Experiment gives CoSi (P213) a bulk modulus of 207 GPa. According to r²SCAN, Reuss's bound at 300 K, ε-CoSi has a r2SCAN Reuss-averaged bulk modulus at room temperature of 234.4 GPa.